DFT results

Formula, Space group, System, Functional, Result, lab value
wurtzite CdTe, P63mc, -, r2SCANh+SOC, computed smallest direct gap 1.456 eV, "CdTe (P63mc): band gap = 1.47 eV (film, UV-Vis absorption)"
Au4Ni3, "I4/mmm, #139", -, r2SCAN, formation enthalpy 0.1 eV atom⁻¹, -
TiNb2Si2C5, P3m1, -, r2SCAN, density 4.684 g cm⁻³; average distance from each atom to its closest neighbor 1.977 Å; lattice constant a 3.240 Å; c lattice constant 13.64 Å; mean distance between the titanium site and the 4 closest atoms 2.022 Å, -
cuprous oxide (Cu2O), "Pn-3m, #224", sheared by +4.5% between the [110] and [001] axes, rigid-ion Morse (force field), lowest optical phonon frequency at Γ (imaginary shown as negative) -39.44 cm^-1, -